wurtzite GaN (P63mc) by GGA-PBE → elastic stiffness c33 353.9 GPa, elastic stiffness c44 89.22 GPa, Poisson's ratio (Voigt–Reuss–Hill average) 0.246, Vickers hardness (empirical model) 15.76 GPa, longitudinal wave speed cL in a polycrystal 7.240 km/s, vt (polycrystal) 4.203 km/s; vs measured: C33 = 398 GPa (single crystal, 300 K), C44 = 101 GPa (wurtzite), Poisson's ratio = 0.18 (single crystal, 298 K), microindentation hardness = 10.2 GPa (wurtzite), longitudinal speed of sound = 7.8 km/s (from the single-crystal elastic constants), transverse speed of sound = 4.444 km/s (single crystal, average of measured single-crystal elastic constants)
HfSSe (P3m1) by DFT-LDA → elastic stiffness c33 45.50 GPa, elastic stiffness c44 13.11 GPa
In2AlP2As (P3m1) by GGA-PBEsol → elastic stiffness c33 130.9 GPa, elastic stiffness c44 29.64 GPa, Poisson's ratio (Voigt–Reuss–Hill average) 0.287, Vickers hardness (empirical model) 5.101 GPa, longitudinal wave speed cL in a polycrystal 5.047 km/s, vt (polycrystal) 2.758 km/s
In₄TeSeS₂ (P3m1) by PBE+D3(BJ) → elastic stiffness c33 34.53 GPa, elastic stiffness c44 9.80 GPa, Poisson's ratio (Voigt–Reuss–Hill average) 0.274
GeSn₂SSe₂ (P3m1) by r2SCAN+rVV10 → elastic stiffness c33 36.36 GPa, elastic stiffness c44 30.53 GPa, Poisson's ratio (Voigt–Reuss–Hill average) 0.253, longitudinal wave speed cL in a polycrystal 3.503 km/s, vt (polycrystal) 2.014 km/s, Debye characteristic temperature from elastic data 227.9 K
Zn₃MgO₄ (P3m1) by GGA-PBE → elastic stiffness c33 186.2 GPa, elastic stiffness c44 39.78 GPa
wurtzite magnesium telluride by GGA-PBEsol → elastic stiffness c33 56.31 GPa, elastic stiffness c44 9.79 GPa, Poisson's ratio (Voigt–Reuss–Hill average) 0.362, longitudinal wave speed cL in a polycrystal 3.684 km/s, vt (polycrystal) 1.714 km/s, Debye characteristic temperature from elastic data 178.5 K
boron arsenide (P6̄m2) by DFT-LDA → elastic stiffness c33 21.82 GPa, elastic stiffness c44 6.01 GPa, Poisson's ratio (Voigt–Reuss–Hill average) 0.237; vs measured: BAs (cubic, F-43m): Poisson's ratio = 0.22
In₃Mg (P4/mmm), Cmmm starting structure by GGA-PBE → elastic stiffness c33 52.66 GPa, elastic stiffness c44 10.04 GPa, total-energy difference E − E_P4/mmm 0.00 meV/atom, Poisson's ratio (Voigt–Reuss–Hill average) 0.370, longitudinal wave speed cL in a polycrystal 2.889 km/s, vt (polycrystal) 1.312 km/s
TaNb2W4Al (P4/mmm) by GGA-PBE → elastic stiffness c33 294.5 GPa, elastic stiffness c44 75.68 GPa, Poisson's ratio (Voigt–Reuss–Hill average) 0.351, longitudinal wave speed cL in a polycrystal 4.766 km/s, vt (polycrystal) 2.284 km/s, Debye characteristic temperature from elastic data 298.7 K
B₂NP (P4̄m2) by GGA-PBEsol → elastic stiffness c33 504.7 GPa, elastic stiffness c44 248.6 GPa, Poisson's ratio (Voigt–Reuss–Hill average) 0.147, Vickers hardness (empirical model) 32.39 GPa, longitudinal wave speed cL in a polycrystal 12.70 km/s, vt (polycrystal) 8.173 km/s
Na2Se (P63/mmc), on the lattice of Na2S by GGA-PBE → elastic stiffness c33 41.61 GPa, elastic stiffness c44 19.34 GPa
GaBP₂ (P4̄m2) by GGA-PBEsol → elastic stiffness c33 228.1 GPa, elastic stiffness c44 100.5 GPa
Li2NiH4 (I4/mmm) by r²SCAN → elastic stiffness c33 78.07 GPa, elastic stiffness c44 5.89 GPa, Poisson's ratio (Voigt–Reuss–Hill average) 0.297, longitudinal wave speed cL in a polycrystal 5.057 km/s, vt (polycrystal) 2.718 km/s, Debye characteristic temperature from elastic data 444.6 K
WC-type niobium mononitride by GGA-PBE → elastic stiffness c33 763.1 GPa, elastic stiffness c44 214.7 GPa
HfMg₂GeO₆ (R3) by GGA-PBE → elastic stiffness c33 223.5 GPa, elastic stiffness c44 68.92 GPa, Poisson's ratio (Voigt–Reuss–Hill average) 0.271, longitudinal wave speed cL in a polycrystal 6.511 km/s, vt (polycrystal) 3.647 km/s, Debye characteristic temperature from elastic data 543.0 K